Computed values

PET-OMat-S (machine-learned potential) run on MgLa3Ce3Sn (P-4m2) finished: volume per atom = 30.5 Å^3/atom
r2SCAN+rVV10 run on Ta₆W₂SeSTe₁₄ (#6) finished: volume per atom = 26.2 Å^3/atom
PET-MAD-S 1.6 (machine-learned potential) run on Ca₃MgC₆ (#6) finished: volume per atom = 15.8 Å^3/atom
DFT-PBEsol run on AgAl6 (C2/m) finished: volume per atom = 16.2 Å^3/atom
DFT-PBEsol run on MgNi₆Ga₈ (#148) finished: volume per atom = 13.7 Å^3/atom
r2SCAN+D3(BJ)-ATM run on TiNb₁₀ (#12) finished: volume per atom = 17.7 Å^3/atom
DFT-PBEsol run on Fe₈Ni₂In₃Ga (#6) finished: volume per atom = 13.0 Å^3/atom
DFT-PBEsol run on CdHgZn2TeSe3 (Pm) finished: volume per atom = 26.8 Å^3/atom
r2SCAN+D3(BJ) run on Y2Al3Si2 (C2/m) finished: volume per atom = 18.7 Å^3/atom [observed: volume 19.11 Å³/atom (293 K, diffraction)]
PET-OMat-S+D3(BJ) (machine-learned potential) run on Mg₂Zn₃S₅ (#44) finished: volume per atom = 20.5 Å^3/atom
MACE-MPA-0 (machine-learned potential) run on La₅CoAu₂ (#55) (remark: doubtful: it relaxed to a cell whose proportions differ from the given one's by over 8%) finished: volume per atom = 29.5 Å^3/atom
DFT-PBEsol run on Zr₂IrPtCu₂Al₂ (#115) finished: volume per atom = 15.5 Å^3/atom
DFT-HSE06 run on Cu₂C₂N₂SeS (#6) finished: volume per atom = 19.2 Å^3/atom
DFT-PBEsol run on GePtO4 (Cmmm) finished: volume per atom = 10.2 Å^3/atom
DFT-r2SCAN run on Mg₄Te₃Se (#221) finished: volume per atom = 24.9 Å^3/atom
vdW-DF run on In2AlGa2P3S3 (Pmm2) finished: volume per atom = 25.1 Å^3/atom
DFT-PBEsol run on Zn₂SnS₄ (#111) finished: volume per atom = 21.6 Å^3/atom
DFT-PBEsol run on BaScZn₂ (#123) finished: volume per atom = 23.6 Å^3/atom
DFT-r2SCAN run on FeW₃B₄ (#7) finished: volume per atom = 10.0 Å^3/atom
DFT-HSE06 run on Mg₂Hg₃Te₃SSe (#20) finished: volume per atom = 31.1 Å^3/atom
DFT-PBEsol run on Rh₅Al (#123) finished: volume per atom = 13.4 Å^3/atom
DFT-PBEsol run on In₂GaTe₃ (#12) finished: volume per atom = 27.7 Å^3/atom
EAM (force field) run on Ti₅Co₄Cu (#123) finished: volume per atom = 14.3 Å^3/atom
PET-MAD-S 1.6 (machine-learned potential) run on AlNbCN (#156) finished: volume per atom = 12.6 Å^3/atom